DFT results

Q: What does r2SCAN meta-GGA give for a Ti_Sn center in NiAs-type AuSn (25% Ti-doped)?
A: The a is 4.286 Å, the cell parameter along the c axis is 5.503 Å, the mean dopant–neighbour distance over the 6 closest atoms is 2.805 Å and the change in average atomic volume is -5.012 %.

Task: estimate the r2SCAN meta-GGA result for a B_Al center (site 3 of 3) in In4GaAl3P8 in Pm, no. 6 (1/6 substitution).
Answer: a 6.896 Å, b-axis length 3.982 Å, cell parameter along the c axis 13.26 Å, mean dopant–neighbour distance over the 4 closest atoms 2.143 Å and change in average atomic volume -2.717 %

Experiment gives LiSrBO3 (P21/c) a = 6.476, b = 6.684 Å (diffraction, on the paper's own axes).
Task: estimate the r2SCAN meta-GGA result for LiSrBO3 in P21/c, no. 14.
Answer: a 6.476 Å, b-axis length 6.701 Å, cell parameter along the c axis 7.679 Å and β angle of the conventional unit cell 122.6 deg

Task: estimate the GGA-PBEsol result for a (101) surface slab of ZrCo2Ni4 (ca. 11 Å thick, in the ordered crystal's own setting).
Answer: a 5.990 Å, b-axis length 7.557 Å, ⟨dNN⟩ 2.361 Å and distance between the outermost atomic planes 9.441 Å

When ZnIn2S4 (R3m) is measured, a = 3.87, c = 74.15 Å (diffraction). When ZnIn2S4 ((III)a layered polytype, R3m) is measured, the density is 4.38 g/cm³.
Task: estimate the r2SCAN+D3(BJ) result for ZnIn2S4 in R3m.
Answer: a 3.873 Å, cell parameter along the c axis 73.27 Å, D_calc 4.429 g cm⁻³, ⟨dNN⟩ 2.436 Å and average spacing between neighboring layers 12.21 Å

Task: estimate the r2SCAN meta-GGA result for B substituting for C (site 2 of 6) in Al4Hf2ZrC6 in R3m (1 in 24).
Answer: a 3.325 Å, cell parameter along the c axis 49.27 Å, mean dopant–neighbour distance over the 5 closest atoms 2.088 Å and change in average atomic volume 0.849 %

Task: estimate the r2SCAN meta-GGA result for BaPtAuBiSb in P21/m, no. 11.
Answer: a 4.962 Å, b-axis length 4.884 Å, cell parameter along the c axis 10.92 Å, D_calc 10.80 g cm⁻³, ⟨dNN⟩ 2.903 Å and β angle of the conventional unit cell 91.69 deg

Q: What does HSE06 hybrid DFT give for KCoCl3 in P63/mmc?
A: The a is 6.986 Å, the cell parameter along the c axis is 6.017 Å, the D_calc is 2.668 g cm⁻³, the ⟨dNN⟩ is 2.659 Å and the shortest interatomic distance is 2.450 Å.

Task: estimate the r2SCAN meta-GGA result for MnNi4 in C2/m, no. 12.
Answer: a 4.417 Å, b-axis length 2.550 Å, cell parameter along the c axis 10.12 Å, D_calc 8.528 g cm⁻³, ⟨dNN⟩ 2.473 Å and average distance from Mn to its 12 nearest neighbors 2.530 Å

Q: What does r2SCAN meta-GGA give for a B_C center in Nb4AlSnC2 in P-6m2, no. 187 (1/8 substitution)?
A: The a is 3.181 Å, the cell parameter along the c axis is 13.93 Å, the mean dopant–neighbour distance over the 6 closest atoms is 2.223 Å and the change in average atomic volume is 0.324 %.

Task: estimate the r2SCAN meta-GGA result for Co2ZrSi2 in I4/mmm, no. 139.
Answer: a 3.719 Å and cell parameter along the c axis 9.602 Å

Measurements on CoI2O6 (P21) find a = 10.939, b = 5.086, c = 10.933 Å (powder X-ray diffraction, on the paper's own axes).
Task: estimate the r2SCAN meta-GGA result for CoI2O6 in P21, no. 4.
Answer: a 5.504 Å, b-axis length 5.095 Å and cell parameter along the c axis 9.444 Å

Q: What does r2SCAN meta-GGA give for a Ge_C center (next to 3 Si and 1 Ti) in NbTi2Si2C5 in P3m1, no. 156 (1/15 substitution)?
A: The a is 3.299 Å, the cell parameter along the c axis is 13.64 Å, the mean dopant–neighbour distance over the 4 closest atoms is 2.343 Å and the change in average atomic volume is 5.056 %.

Task: estimate the r2SCAN meta-GGA result for a Cd_B center in c-boron monophosphide (1/27 substitution).
Answer: a 4.587 Å, mean dopant–neighbour distance over the 4 closest atoms 2.302 Å and change in average atomic volume 3.347 %

Q: What does r2SCAN meta-GGA give for ZrNiGe2 in P4/nmm, no. 129?
A: The a is 3.802 Å and the cell parameter along the c axis is 8.945 Å.

Q: What does r2SCAN meta-GGA give for La3Au2Si4 in C2/m?
A: The a is 11.43 Å, the b-axis length is 4.266 Å, the cell parameter along the c axis is 8.525 Å, the D_calc is 7.463 g cm⁻³, the ⟨dNN⟩ is 2.703 Å and the β angle of the conventional unit cell is 98.90 deg.

Q: What does r2SCAN meta-GGA give for Cd3Zn4O7 in R3m, no. 160?
A: The a is 3.337 Å and the cell parameter along the c axis is 59.05 Å.

Task: estimate the HSE06 hybrid DFT result for SrHN in Cmcm, no. 63.
Answer: a 5.184 Å, b-axis length 6.384 Å, cell parameter along the c axis 5.453 Å, D_calc 3.778 g cm⁻³, ⟨dNN⟩ 1.499 Å and shortest interatomic distance 1.033 Å

Task: estimate the r2SCAN meta-GGA result for an In_Ni center in BaNi2As2O8 in R-3, no. 148 (1/8 substitution).
Answer: a 4.994 Å, cell parameter along the c axis 23.68 Å, mean dopant–neighbour distance over the 6 closest atoms 2.146 Å and change in average atomic volume 1.702 %

Task: estimate the HSE06 hybrid DFT result for Cd3HgS3Se in Cm, no. 8.
Answer: a 15.56 Å, b-axis length 4.220 Å, cell parameter along the c axis 7.299 Å, D_calc 5.593 g cm⁻³, ⟨dNN⟩ 2.564 Å and β angle of the conventional unit cell 117.9 deg

Q: What does r2SCAN+D3(BJ) give for a Fe_Ta center in TaMoS4 in R3m, no. 160 (1/4 substitution)?
A: The a is 3.212 Å, the cell parameter along the c axis is 36.43 Å, the mean dopant–neighbour distance over the 6 closest atoms is 2.330 Å and the change in average atomic volume is -2.248 %.

Q: What does r2SCAN meta-GGA give for a S_P center in Pd7SnP2Te2 in I4/mmm, no. 139 (12.5% S-doped)?
A: The a is 3.951 Å, the cell parameter along the c axis is 28.65 Å, the mean dopant–neighbour distance over the 5 closest atoms is 2.383 Å and the change in average atomic volume is 0.231 %.

Q: What does r2SCAN meta-GGA give for Ga5Al3P2As6 in Pm, no. 6?
A: The a is 6.876 Å, the b-axis length is 3.975 Å and the cell parameter along the c axis is 13.19 Å.

Q: What does r2SCAN meta-GGA give for a Pb_Sn center in V3Sn in P4/mmm, no. 123 (1/8 substitution)?
A: The a is 4.137 Å, the cell parameter along the c axis is 3.537 Å, the mean dopant–neighbour distance over the 12 closest atoms is 2.808 Å and the change in average atomic volume is 0.491 %.

Q: What does r2SCAN meta-GGA give for a Ba_Rb center in RbCaH2F in P4/mmm, no. 123 (1/6 substitution)?
A: The a is 4.482 Å, the cell parameter along the c axis is 4.469 Å, the mean dopant–neighbour distance over the 12 closest atoms is 3.003 Å and the change in average atomic volume is -0.571 %.

Task: estimate the r2SCAN meta-GGA result for a Fe_Ir center in IrPtTe6 in R-3, no. 148 (1/4 substitution).
Answer: a 6.600 Å, cell parameter along the c axis 16.18 Å, mean dopant–neighbour distance over the 6 closest atoms 2.558 Å and change in average atomic volume -0.840 %

Q: What does HSE06 hybrid DFT give for LiTaCoAl in F-43m, no. 216?
A: The a is 5.880 Å, the D_calc is 8.947 g cm⁻³, the ⟨dNN⟩ is 2.546 Å and the average distance from Ta to its 8 nearest neighbors is 2.546 Å.

Task: estimate the GGA-PBEsol result for Pb substituting for Ag (next to 3 Ag and 5 Te) in Ag2Te2Se in P-1 (1 in 12).
Answer: a 4.735 Å, b-axis length 7.695 Å, cell parameter along the c axis 7.649 Å, mean dopant–neighbour distance over the 8 closest atoms 3.258 Å and change in average atomic volume 6.000 %

Q: What does r2SCAN+rVV10 give for ordered GeS0.125Se0.875 in Cm, no. 8?
A: The a is 9.042 Å, the b-axis length is 7.560 Å and the cell parameter along the c axis is 10.91 Å.

Q: What does r2SCAN meta-GGA give for CaMgPd in Pnma?
A: The a is 7.308 Å, the b-axis length is 4.322 Å, the cell parameter along the c axis is 8.486 Å, the D_calc is 4.233 g cm⁻³, the ⟨dNN⟩ is 2.863 Å and the shortest interatomic distance is 2.746 Å.

Q: What does r2SCAN meta-GGA give for a Pb_Tl center (site 1 of 2) in KNaTl2O2 in Cm, no. 8 (1/12 substitution)?
A: The a is 12.99 Å, the b-axis length is 3.557 Å, the cell parameter along the c axis is 6.062 Å, the mean dopant–neighbour distance over the 3 closest atoms is 2.230 Å and the change in average atomic volume is 1.357 %.

Experimentally, MgTe (phase not stated) has a density of 3.86 g/cm³.
Task: estimate the HSE06 hybrid DFT result for rock salt magnesium telluride.
Answer: a 5.924 Å, D_calc 4.853 g cm⁻³, ⟨dNN⟩ 2.962 Å and average distance from Te to its 6 nearest neighbors 2.962 Å